Simulation summary

- Zr<sub>5</sub>Te<sub>4</sub> in #87, under biaxial strain of +0.8% in the (001) plane: rSCAN calculated band gap 0.0 eV
- YAl2GaN4 in Cmmm: r2SCAN electron effective mass 0.31 m_e
- Mg<sub>2</sub>YWO<sub>6</sub> in #146: mBEEF (remark: doubtful: it includes the strain energy of another functional's geometry) formation energy -2.9 eV/atom
- Mg<sub>4</sub>Zn<sub>4</sub>S<sub>7</sub>Se in #156, under biaxial strain of -3% in the (10-10) plane: DD-RSH-CAM calculated smallest direct gap 3.758 eV
- MgCd<sub>5</sub>ZnTe<sub>7</sub> in #160: optPBE-vdW electron effective mass 0.08 m_e
- AgCuAl2Se4 in I-42m: HSE06 calculated band gap 1.8 eV
- La5Ag4Sn in P4/mmm: HSE06 density of states within about 0.2 eV of the Fermi level 0.695 states/eV per atom
- ScAl<sub>4</sub>N<sub>5</sub> in #71: HSE06 calculated smallest direct gap 3.412 eV, hole mass (harmonic mean over directions) 0.488 m_e, median energy of the optical transitions 9.972 eV [observed: Sc0.20Al0.80N (wurtzite, P63mc): band gap 5.4 eV (film, optical absorption)]
- manganese selenate in #63, under biaxial strain of -2.25% in the (001) plane: r2SCAN largest spin moment on one atom 4.557 μB, energy relative to the unstrained cell 5.718 meV/atom, mean in-plane stress, positive in tension -2.895 GPa [observed: unstrained MnSeO4 (α, NiSO4 type, Cmcm): ordered moment 4.76 μB (for Mn, 5 K, neutron diffraction)]
- La<sub>6</sub>In<sub>2</sub>AlGe in #22: r2SCAN formation energy -0.6 eV/atom
- VFe<sub>2</sub> in #227: PBEsol (remark: doubtful) formation energy -0.1 eV/atom
- Zn2Cd2SSeTe2 in Amm2, #38: PBEsol+D3(BJ) (remark: doubtful: the differences between the cells may be largely numerical noise or rounding) electron effective mass 0.09 m_e
- La<sub>2</sub>Pt<sub>2</sub>O<sub>7</sub> in #227: r2SCAN+rVV10 formation energy -2.2 eV/atom
- C16H8N2 in P-1, at 1 GPa: DD-r2SCANH calculated band gap 2.8 eV
- SrMg<sub>2</sub>Nb<sub>2</sub>O<sub>8</sub> in #160: PBEsol hole mass (harmonic mean over directions) 2.105 m_e
- Ni5LiP in P4/mmm: LDA density of states within about 0.2 eV of the Fermi level 1.121 states/eV per atom, largest spin moment on one atom 0.000 μB
- MgMnCoPt in F-43m: MACE-MPA-0 (machine-learned potential) shear modulus (Hill average) 51.10 GPa, Young's modulus (Hill average) 137.3 GPa, elastic constant C11 165.5 GPa, elastic constant C12 136.4 GPa, elastic constant C44 110.0 GPa, Poisson's ratio (Hill average) 0.343
- PtCo<sub>3</sub> in #44: LDA (remark: without LO-TO splitting) highest zone-center phonon 308 cm-1
- LaYAg<sub>3</sub>Zn in #8, under biaxial strain of -2% in the (100) plane: PBEsol volume 21 Å³/atom
- GaSc<sub>2</sub>N<sub>3</sub> in #63, ordering with Cmcm symmetry, 67% of pairs unlike: HSE06 calculated smallest direct gap 2.641 eV
- HgZnSSe in #10: PET-OMat-S (machine-learned potential) lowest optical phonon at the zone centre (negative if imaginary) -142.7 cm⁻¹
- PbSn<sub>5</sub>S<sub>6</sub> in #12: PET-OMAD-S (machine-learned potential) formation energy -0.5 eV/atom
- C<sub>4</sub>Cl<sub>3</sub>CoO<sub>4</sub>Pb in #146: M11 calculated band gap 8.4 eV
- C<sub>14</sub>H<sub>18</sub>Au<sub>2</sub>Cl<sub>4</sub>N<sub>2</sub> in #12, ε<sub>biax</sub> = +1.5% in the (001) plane, all other strains zero: r2SCAN+D3(BJ) (remark: doubtful) hole mass (harmonic mean over directions) 1.643 m_e
- IrSF in P3m1: r2SCAN+D3(BJ) elastic constant C13 31.98 GPa, elastic constant C33 44.82 GPa, elastic constant C44 22.78 GPa, Poisson's ratio (Hill average) 0.246
- CsIn<sub>4</sub>I<sub>5</sub> in #166: HSE06 formation energy -0.8 eV/atom
- CuInSb in #107: HSE06+D3(BJ) density of states within about 0.2 eV of the Fermi level 0.320 states/eV per atom, mean Fermi velocity 12.07 10⁵ m/s
- MgRu<sub>4</sub>Ga<sub>3</sub> in #166: PBEsol volume 14 Å³/atom
- Co<sub>5</sub>Pt<sub>4</sub> in #139: r2SCAN density of states within about 0.2 eV of the Fermi level 0.818 states/eV per atom, spin polarisation near the Fermi level -69.51 %, largest spin moment on one atom 2.112 μB
- SnGe7SeTe7 in Cm: PET-OMat-S (machine-learned potential) formation energy -0.1 eV/atom
- As3Al5N7P in P3m1: PBEsol volume 14 Å³/atom
- Mn<sub>3</sub>Al<sub>3</sub>SiGe<sub>2</sub> in #38: PBEsol electron effective mass 0.96 m_e